At the HSE06 level, fergusonite lanthanum orthoniobate shows a theoretical E$_{gap}$ of 5.17 eV. In experiments on it, the band gap is 4.35 eV (monoclinic fergusonite, powder, UV-vis diffuse reflectance). At the PBEsol level, a two-dimensional (2D) nanosheet of Ga$_{6}$Te$_{3}$SeS$_{2}$ shows a theoretical E$_{gap}$ of 1.03 eV. At the PBE level, the (0001) surface of RhPd2 (space group P-3m1) (6.7 Å film) shows a theoretical E$_{gap}$ of 0.00 eV. According to PBE+D3, the (110) surface of SrZn2Ag (space group P4/mmm) (12.1 Å film) has a theoretical E$_{gap}$ of 0.00 eV. At the r2SCAN0 level, the (11-20) face of TlInP$_{2}$ (space group R3m) (10.7-Å-thick slab) shows a theoretical E$_{gap}$ of 1.80 eV. According to PBE+D3(BJ), W$_{2}$SSe$_{3}$ (space group C2/m) has a theoretical E$_{gap}$ of 0.82 eV. According to HSE06, the (11-20) surface of Al2PAs (space group R3m) (17.8 Å film) has a theoretical E$_{gap}$ of 1.65 eV. At the HSE06 level, the (010) face of AgCuS (copper silver sulfide) (space group Cmcm) (13.4-Å-thick slab) shows a theoretical E$_{gap}$ of 1.26 eV. Experiment gives bulk AgCuS (room-temperature orthorhombic (beta), Cmc21) a band gap of 1.25 eV (powder, 300 K, diffuse reflectance). According to rSCAN, PbSi$_{5}$Ge$_{3}$C$_{3}$ (space group Cm) has a theoretical E$_{gap}$ of 0.00 eV. According to r2SCAN, the (110) surface of rock-salt HfC (space group Fm-3m) (8.2 Å film) has a theoretical E$_{gap}$ of 0.00 eV. At the r2SCAN level, the (110) face of B2 ScAl (space group Pm-3m) (11.8-Å-thick slab) shows a theoretical E$_{gap}$ of 0.00 eV. According to PBEsol, Ga$_{3}$AlAs$_{3}$Sb (space group Pmm2) has a theoretical E$_{gap}$ of 0.33 eV. According to PBE+D3(BJ), a two-dimensional (2D) nanosheet of MoSTe (space group R3m) (1-layer slab) has a theoretical E$_{gap}$ of 1.16 eV. At the PBE0@PBE level, a thin film exposing the (110) face of InAs (indium monoarsenide) (around 9 angstroms thick, outermost arsenic swapped out for phosphorus) shows a theoretical E$_{gap}$ of 2.13 eV. At the HSE06 level, chalcopyrite copper aluminium disulphide shows a theoretical E$_{gap}$ of 3.12 eV. In experiments on it, the band gap is 3.45 eV. At the r2SCAN+rVV10 level, the (10-10) face of Hf$_{2}$ZrC$_{3}$ (space group P-3m1) (8.5-Å-thick slab) shows a theoretical E$_{gap}$ of 0.00 eV. According to PBE, the (100) face of YSc$_{2}$InN$_{4}$ (space group I-4m2) (9.4-Å-thick slab) has a theoretical E$_{gap}$ of 0.89 eV. According to HSE06@PBE, GeAsSe (space group Pnna) has a theoretical E$_{gap}$ of 2.36 eV. According to PBEsol, the (010) face of Ga$_{4}$AlAs$_{4}$Sb (space group Cm) (8.2-Å-thick slab) has a theoretical E$_{gap}$ of 0.86 eV. According to HSE06, a sheet of LiBiCl4 (space group C2/m) (2 layers) has a theoretical E$_{gap}$ of 3.80 eV. At the HSE06 level, a two-dimensional (2D) nanosheet of Al$_{4}$PN$_{3}$ shows a theoretical E$_{gap}$ of 2.61 eV. At the PBE level, the (110) surface of HfSiO4 (space group F-43m) (8.7 Å film) shows a theoretical E$_{gap}$ of 0.70 eV. Experimentally, bulk HfSiO4 (amorphous) has a band gap of 6.0 eV. At the HSEsol level, a (11-20) film of NaYF4 (about 8 Å thick ({110} on the underlying cubic axes)) shows a theoretical E$_{gap}$ of 7.95 eV. At the PBEsol level, Sc$_{3}$BiO$_{4}$Se$_{2}$ (space group Amm2) shows a theoretical E$_{gap}$ of 0.99 eV.